In experiments on AlN (P63mc) at ambient pressure, the volume is 10.43 Å³/atom (diffraction). Within MEAM (force field), wurtzite aluminum nitride (P63mc, #186) (10 GPa) is found to have a volume of 10 Å³ per atom.
In experiments on Ni3Mn (Pm-3m), the saturation moment per atom is 1.1 μB (Cu3Au type, 0 K, ordered). L12 Ni3Mn was studied in TPSS, where its net magnetic moment equals 1.2 μB per atom.